NbW2S3Te3 (Cm, #8), +1.2% biaxial strain in the (100) plane / rVV10 / density of states within about 0.2 eV of the Fermi energy 0.410 states/eV per atom / strain energy 1.640 meV/atom / avg. in-plane stress (+ = tension) 0.947 GPa
Sc4SbS2 (Cmcm, #63), -3% biaxial strain in the (001) plane / DFT-PBEsol / volume per atom 19.1 Å3/atom
SnPt2MoTe8 (P2/m) / DFT-r2SCAN / density of states within about 0.4 eV of the Fermi energy 0.493 states/eV per atom
Ag2FeSe2O6 (R-3m, #166) / OFR2 (remark: not the ground state) / density of states within about 0.4 eV of the Fermi energy 0.117 states/eV per atom / spin polarization near the Fermi level -89.93 % / maximum spin magnetic moment on a single atom 3.554 Bohr magnetons
CaH2S2 (P-3m1) / DFT (LDA) / calculated E_gap 3.14 eV
Pd-Ni compound Pd2Ni (I4/mmm, #139), spins ferromagnetic / rVV10 / volume per atom 14.3 Å3/atom
Mn-Ag-Cu compound MnAgCu2 (R-3m, #166), at 15 GPa / OFR2 / net spin moment 0.00 μB per atom
lutetium iridium oxide Lu3IrO (R-3c, #167) / vdW-DF-C09 / density of states within about 0.2 eV of the Fermi energy 0.857 states/eV per atom
Zn4SSe2Te (Pmm2, #25), at 2 GPa / DFT-PBEsol / volume per atom 22.2 Å3/atom
barium digermanide (P6/mmm, #191) / DFT-PBEsol (remark: doubtful) / Fermi-surface average of vF 5.040 10⁵ m/s
ScAl3N4 (R3m), -1.5% biaxial strain in the (11-20) plane / DFT-HSE06 / calculated lowest direct bandgap 4.453 eV / strain energy 6.649 meV/atom / avg. in-plane stress (+ = tension) -6.122 GPa
yttrium cadmium silicide Y2Cd3Si2 (C2/m, #12) / DFT-PBEsol / bulk modulus B0 81 GPa
C32H30O8S2 (P-1, #2), at 1.5 GPa / HSE06+D3(BJ) / calculated E_gap 1.17 eV
europium cobalt phosphide EuCo4P3 (P4/mmm, #123), +2% biaxial strain in the (001) plane, other dimensions held / DFT-r2SCAN / net spin moment 0.86 μB per atom
Zn2Cd2SeTe3 (Amm2, #38) / MACE-MPA-0 (machine-learned potential) / volume per atom 31.5 Å3/atom
calcium nickel nitride Ca2NiN2 (C2/m, #12) / DFT-r2SCAN / volume per atom 15.0 Å3/atom; vs expt.: Ca2NiN2 (I4/mmm): volume 15.56 Å³/atom (297 K, diffraction)
nickel iridium silicide NiIr2Si2 (P-3m1, #164) / DFT-PBEsol / volume per atom 13.3 Å3/atom
GaSnBi (I4mm), +0.5% biaxial strain in the (100) plane / DFT-HSE06 / volume per atom 25.7 Å3/atom
VNbCN (C2/m, #12) / DFT-r2SCAN / ΔHf -0.93 eV per atom
Mn-Zn compound Mn3Zn11 (Immm, #71) / MACE-MPA-0 (machine-learned potential) (remark: without LO-TO splitting) / top zone-centre optical mode 241 cm^-1
In2SeS (P-6m2, #187) / DFT (LDA) / volume per atom 26.4 Å3/atom
Mn-Ru-Ni-Al compound MnRuNi2Al4 (P4/mmm, #123) / DFT-PBEsol / ΔHf -0.55 eV per atom
aluminum titanium oxide Al2Ti2O7 (C2/c, #15), +2.25% uniaxial strain along [001], other dimensions held / HSE06+BSE / binding energy of the lowest Q = 0 exciton 1.494 eV / lowest optically allowed excitonic transition energy 3.869 eV / n_BSE(589 nm) 2.025
discandium trisulfide (Fddd, #70), -0.8% uniaxial strain along [001] / DFT-HSE06 (remark: doubtful) / effective mass of electrons 0.45 m_0
scandium platinum selenide Sc6PtSe2 (P-62m, #189) / PET-OMAD-S (machine-learned potential) / elastic tensor component C44 61.14 GPa / Poisson's ratio (Voigt–Reuss–Hill average) 0.288 / longitudinal acoustic velocity (polycrystalline average) 4.723 km/s / transverse sound velocity vt of the polycrystalline aggregate 2.575 km/s / ΘD (elastic) 317.1 K
Ti5Te6Se2 (C2/m, #12) / DFT-PBEsol / net spin moment 0.07 μB per atom
C2H4N4 (P21/c) / rVV10 / ΔHf -0.08 eV per atom
lead selenide Pb5Se6 (C2/m, #12) / DFT-r2SCAN / volume per atom 30.1 Å3/atom
C7H8N4Te (P21, #4) / r²SCAN+D3(BJ) (remark: doubtful) / directionally averaged hole effective mass (harmonic mean) 4.861 m_0
strontium magnesium indium germanide SrMg2InGe (I4mm, #107) / r²SCAN+rVV10 / density of states within about 0.2 eV of the Fermi energy 0.243 states/eV per atom
Ag2ClI (P3m1, #156), +1% uniaxial strain along [11-20] / GFN1-xTB (tight binding) / strain energy 0.236 meV/atom / uniaxial stress σ (positive in tension) 0.237 GPa
Ba-Cu-Ga compound BaCu2Ga (R-3m, #166) / optB86b-vdW / volume per atom 22.2 Å3/atom